At the GGA-PBEsol level, α-GeTe [R3m] (under 3 GPa pressure) shows a frequency of the lowest Γ-point optical mode (negative values denote imaginary frequencies) of 69.26 1/cm.
Experimentally, Mg3Sb2 (P-3m1) has a band gap of 0.82 eV (0 K). At the DFT-LDA level, alpha-Mg₃Sb₂ (remark: doubtful: the gap is so narrow that the bands may be crossed or inverted) shows a theoretical energy band gap of 0.05 eV.
According to MACE-MPA-0 (machine-learned potential), KScPb₂Se₆ [Amm2] (remark: without LO-TO splitting) has a highest optical phonon frequency at Γ of 242 1/cm.
According to DFT-LDA, Ti₃NbC₄ [P4̄3m] (+2% strain applied along the [110] axis) has a mass density of 4.600 g/cc, an average distance from each atom to its closest neighbor of 2.023 angstrom, a shortest Ti–neighbor distance in the first coordination shell of 2.020 angstrom, a longest Ti bond length in the first coordination shell of 2.028 angstrom and a mean ε_trans of -0.793 %.
According to r²SCAN+SOC, In₂B₂AsSb₃ [Imm2] (under 0.5 GPa pressure) has an electronic DOS in a window of about ±0.2 eV centered on the Fermi energy of 0.407 states/eV per atom.
According to GGA-PBE, TaSiC2 [P3m1] (+1% biaxial strain in the (0001) plane) has an atomic volume of 12.6 Å³ per atom.
According to GGA-PBEsol, Zn₃SSe₂ [P3m1] (uniaxial strain ∥ [11̄00]: +1%, transverse dimensions constant) (remark: doubtful) has a ⟨ε∞⟩ of 7.002 and a n∞ (orientational average) of 2.646.
At the rev-vdW-DF2 level, GeSb₂S₄ [R3m] shows a relative total energy (I4̄m2 phase taken as zero) of -48.64 meV/atom.
At the r²SCAN level, perovskite RbMnF3 [Pm-3m] shows a theoretical energy band gap of 3.72 eV.
According to GGA-PBEsol, TiSiO₄ [P2] (remark: doubtful) has a hole effective mass (harmonic mean over directions) of 2.231 m0.
Measurements on unstrained SiC (21R, R3m) find a = 3.08, c = 52.89 Å. Measurements on unstrained SiC (6H, P63mc) find a density of 3.21 g/cm³. At the GGA-PBEsol level, 21R-SiC (-1% strain applied along the [0001] axis) shows a lattice constant a of 3.084 angstrom, a lattice parameter c of 52.37 angstrom, a mass density of 3.242 g/cc, an average distance from each atom to its closest neighbor of 1.878 angstrom, a shortest Si–neighbor distance in the first coordination shell of 1.876 angstrom and a longest Si bond length in the first coordination shell of 1.885 angstrom.
According to GGA-PBE, CaTi₂O₅ [Pmmn] has a longest Ti bond length in the first coordination shell of 2.072 angstrom.
At the GGA-PBEsol level, TaNbO₅ [I4mm] shows an atomic volume of 18.8 Å³ per atom.
According to revPBE, ordered Ge₀.₈₇₅Si₀.₁₂₅ [Amm2] (remark: without LO-TO splitting) has a highest optical phonon frequency at Γ of 358 1/cm.
At the DFT-LDA level, NaInF₄ [R3̄m] shows a modulus of rigidity (Hill average) of 32.44 GPa, a Young's modulus (Voigt–Reuss–Hill average) of 85.38 GPa, a C11 of 139.2 GPa, a C12 of 75.86 GPa and a C13 of 47.98 GPa.
At the HSE level, Be3CaO4 [I-42m] shows a theoretical smallest direct gap of 6.799 eV.
Measurements on MgNb2O6 (Pbcn) find a highest zone-centre phonon of 906.8 cm⁻¹ (powder, doped, Raman). According to SevenNet-0 (machine-learned potential), MgNb2O6 [P42/mnm] (remark: without LO-TO splitting) has a highest optical phonon frequency at Γ of 813 1/cm.
According to Stillinger-Weber (force field), ordered Cd₀.₂₅Zn₀.₇₅S₀.₅Se₀.₅ [Cmm2] ((100) biaxial strain, ε = +1.6%) has an atomic volume of 23.0 Å³ per atom.
According to r²SCAN+SOC, B2 SiRu has an atomic volume of 12.4 Å³ per atom.
At the r²SCAN level, CuTe2I [P21/c] (+6.75% shear strain between [001] and [010]) (remark: doubtful) shows an effective mass of electrons of 0.79 m0.
According to GGA-PBEsol, ordered LiTa₀.₅Nb₀.₅O₃ [R3̄] (under 4 GPa pressure) has a volumetric strain of -2.547 %.
According to GGA-PBEsol, Ba₃HfSn₂O₉ [Cmmm] has a mass density of 7.578 g/cc, an average distance from each atom to its closest neighbor of 2.237 angstrom, a lattice constant a of 5.847 angstrom, a b of 17.54 angstrom, a lattice parameter c of 4.153 angstrom and a mean bond length between the Sn site and its 6 nearest neighbours of 2.071 angstrom.
At the mBJ level, ordered Cd₀.₂Zn₀.₈S [P3m1] shows a hole effective mass (harmonic mean over directions) of 0.884 m0.
According to SevenNet-0 (machine-learned potential), NaNbO₃ [R3m] ((0001) biaxial strain, ε = -0.75%) has a strain energy Es of 1.069 meV/atom and an average of the two in-plane principal stresses (tension taken as positive) of -1.754 GPa.
According to GGA-PBE, ErNiPb [Pnma] has a heat of formation of -0.40 eV/atom.
According to GGA-PBE, Cd₃SeTe₂ [C222] ((100) biaxial strain, ε = -4.5%) has an electronic DOS in a window of about ±0.2 eV centered on the Fermi energy of 0.008 states/eV per atom, a strain energy Es of 25.64 meV/atom and an average of the two in-plane principal stresses (tension taken as positive) of -2.970 GPa.
According to GGA-PBE, Ba₂CrReO₆ [Fm3̄m] (remark: doubtful) has a heat of formation of -2.24 eV/atom.
At the WC level, Co₂FeIn [Fm3̄m] (using the Co₂FeAl cell parameters) shows a theoretical energy band gap of 0.00 eV.
At the PET-MAD-S 1.6 (machine-learned potential) level, CdCu₃S₃Se [Amm2] (remark: without LO-TO splitting) shows a highest optical phonon frequency at Γ of 315 1/cm.
At the DFT-LDA level, an ultrathin sheet of BiSbSeTe₂ shows a theoretical smallest direct gap of 1.023 eV.
According to GGA-PBE, InScO₃ [R3c] has a frequency of the lowest Γ-point optical mode (negative values denote imaginary frequencies) of 134.3 1/cm and a ⟨ε∞⟩ of 4.805.
At the vdW-DF-cx level, ordered Ge₀.₂₅Sn₀.₇₅O [P4mm] (using the CdSn₃O₄ cell parameters) shows a theoretical smallest direct gap of 1.367 eV.